DFT-PBE predicts that double perovskite Ba2MgTeO6 has an electron band mass of 0.33 m₀.

PBE+U gives Ti2PbSrO6 (I4mm) (remark: doubtful) an electron band mass of 0.79 m₀.

PBE0 predicts that NaFeF3 (sodium iron trifluoride) (Cmcm) (magnetic moments reversed on every other (001) plane) has a max. atomic spin moment ms of 3.492 μ_B. When NaFeF3 (Pnma) is measured, the ordered moment is 4.246 μB (for Fe, 2 K, neutron powder diffraction).

PBEsol+D3 gives a freestanding sheet of CdBr2 (cadmium bromide) an average two-dimensional elastic modulus E2D of 30.42 N/m.

DFT-PBE gives w-boron nitride (P63mc) a Voigt–Reuss–Hill shear modulus of 383.2 GPa, a VRH Young's modulus of 856.5 GPa, a C11 of 926.7 GPa, a C12 of 129.3 GPa and a C13 of 58.45 GPa. In experiments on BN (cubic, F-43m), the shear modulus is 405 GPa (polycrystal, 298 K). In experiments on BN (α, P63/mmc), the Young's modulus is 84.83 GPa (ceramic, 298 K, hot-pressed, parallel to pressing direction).

DFT-PBEsol gives a sheet of PtTe2 (+2% biaxial strain in its plane) a calculated band gap of 0.79 eV.

hybrid DFT (HSE06) predicts that rutile magnesium fluoride has a calculated band gap of 9.09 eV. As measured, it has a band gap of 12.4 eV (reflectance).

GW (G0W0@PBEsol) predicts that Sr4SeS3 (Pm-3m) has a calculated Eg^dir of 3.651 eV.

DFT-PBEsol predicts that TiSi3O8 (P3m1) (-1.2% uniaxial strain along [1-100]) has a cell length a of 5.340 Å, a c-axis length of 9.004 Å, a theoretical density of 1.926 g/cc, a mean distance to the closest neighbouring atom of 1.628 Å, a minimum first-shell distance around Ti of 1.764 Å and a d_max from Ti to its first coordination shell of 1.813 Å.

PBE+D3(BJ) predicts that GaIn3Se4 (P3m1) (under biaxial strain of -2% in the (0001) plane) has an electron band mass of 0.10 m₀.

DFT (LDA) predicts that Pd2GeSi (C222) has a calculated band gap of 0.00 eV.

MACE-MPA-0 (machine-learned potential) predicts that SnZrMn2O6 (R3) (remark: without LO-TO splitting) has an ω_max(Γ) of 667 1/cm.